orthorhombic Ta3WMo2 in Amm2 / PET-OMat-S (machine-learned potential) / volume: 17.0 Å³ per atom
GaInBN3 in P3m1 / SevenNet-l3i5 (machine-learned potential) / volume: 11.2 Å³ per atom
monoclinic Pd2PtCo3O6 in C2/m, at 2.5 gigapascals / PW91 / volume: 10.4 Å³ per atom
tetragonal AsGa2AlN4 in P-42m / DFT-PBE / volume: 12.5 Å³ per atom
hexagonal InAlTe3 in P6_3/mmc / PET-OMat-S (machine-learned potential) / volume: 32.5 Å³ per atom
wurtzite CdSe in P63mc, +3% uniaxial strain along [0001] / PBE+D3 / volume: 28.9 Å³ per atom [observed: unstrained CdSe (P63mc): volume = 28.05 Å³/atom (diffraction)]
monoclinic tungsten diphosphide / PET-MAD-S 1.6 (machine-learned potential) / volume: 14.7 Å³ per atom [observed: volume = 14.60 Å³/atom (diffraction)]
CsAu3O2 in P-3m1 / DFT-PBE / volume: 28.9 Å³ per atom